First-principles data

Crystal; Symmetry; Case; Theory; Remark; net spin moment [μ_B/atom]; lab value
Co₂KO₅Rb₅; Cm; -; PBE+U; -; 0.0; -
ReS₄W; P6̄m2; at 4 GPa; PBE; -; 0.0; -
Pb2FeNbO6; P4/mmm; -; PBE; -; 0.4; -
CrVN2Cl2; P-6m2; -; rev-vdW-DF2; not the ground state; 0.7; -
AlF₅Ni; Immm; -; PBEsol+U; -; 0.3; -
O₄TaTi; Cmmm; -; PBEsol; -; 0.1; -
Fe2Ni; P-3m1; -; LDA; -; 1.7; -
FeNaO₆Sn₂; C2/c; in the ferromagnetic phase; PW91+U; -; 0.5; -
tetragonal perovskite monostrontium ruthenate; I4/mcm; -; r²SCAN; -; 0.4; SrRuO3 (orthorhombic distorted perovskite (GdFeO3 type), Pnma): saturation moment per atom = 0.28 μB (high-field magnetization)
MnFeCo2; Imm2; +2.4% biaxial strain in the (001) plane; LDA; -; 2.3; -
S₄VW; P6̄m2; (0001) plane strained biaxially by +1%; optB88-vdW; -; 0.1; -
GdRu₂; Fd3̄m; (001) plane strained biaxially by -2.4%; LDA; -; 2.3; unstrained GdRu2 (phase not stated): saturation moment per atom = 2.12 μB
CeZn5; P6/mmm; +2.4% biaxial strain in the (11-20) plane; PBE; doubtful: the pseudopotential, basis or grid may have caused an error; 0.2; -
CoBr2; -; sheet; WC; -; 1.0; -
Co₇Fe₈Pt; P4/mmm; -; WC; -; 2.2; -
hexagonal YFO; P6₃/mmc; (0001) plane strained biaxially by +1.5%; PBEsol; not the ground state; 0.8; -